Calculated properties

We ran PET-OMat-S (machine-learned potential) on NbPtIr4 (space group F-43m) and found that its speed of sound (longitudinal, polycrystalline) is 4.697 km s⁻¹, its polycrystalline shear wave velocity is 2.326 km s⁻¹ and its θ_D from the mean sound velocity is 307.9 K.
When hexagonal Ta2NbN3 (space group No. 190) is calculated with HSE06, the speed of sound (longitudinal, polycrystalline) is 7.025 km s⁻¹, the polycrystalline shear wave velocity is 4.101 km s⁻¹ and the θ_D from the mean sound velocity is 604.2 K.
We ran r2SCAN on orthorhombic Ca2CuAuZn4Sn2 (space group No. 38) and found that its speed of sound (longitudinal, polycrystalline) is 3.781 km s⁻¹, its polycrystalline shear wave velocity is 1.794 km s⁻¹ and its θ_D from the mean sound velocity is 218.9 K.
We ran PBEsol on orthorhombic Ti6Nb3Ni2Pd (space group No. 65) (remark: doubtful: it relaxed to a cell whose proportions differ from the given one's by over 8%) and found that its speed of sound (longitudinal, polycrystalline) is 5.584 km s⁻¹, its polycrystalline shear wave velocity is 2.644 km s⁻¹ and its θ_D from the mean sound velocity is 357.0 K.
When monoclinic Ti2Pt3 (space group No. 12) is calculated with PBEsol, the speed of sound (longitudinal, polycrystalline) is 4.757 km s⁻¹, the polycrystalline shear wave velocity is 2.398 km s⁻¹ and the θ_D from the mean sound velocity is 324.2 K.
We ran PBEsol on Al3P2As (space group Imm2) and found that its speed of sound (longitudinal, polycrystalline) is 7.026 km s⁻¹, its polycrystalline shear wave velocity is 3.923 km s⁻¹ and its θ_D from the mean sound velocity is 469.4 K.
When tetragonal chromium disilicide (CrSi2) (space group No. 123) is calculated with PBEsol (remark: not the ground state), the speed of sound (longitudinal, polycrystalline) is 7.773 km s⁻¹, the polycrystalline shear wave velocity is 4.329 km s⁻¹ and the θ_D from the mean sound velocity is 605.7 K. In experiments on CrSi2 (P6222), the Debye temperature is 793 K (single crystal, from elastic constants, from the single-crystal elastic constants of Nakamura).
We ran PBEsol on cubic LaAg4In (space group No. 216) and found that its speed of sound (longitudinal, polycrystalline) is 3.899 km s⁻¹, its polycrystalline shear wave velocity is 2.001 km s⁻¹ and its θ_D from the mean sound velocity is 244.3 K.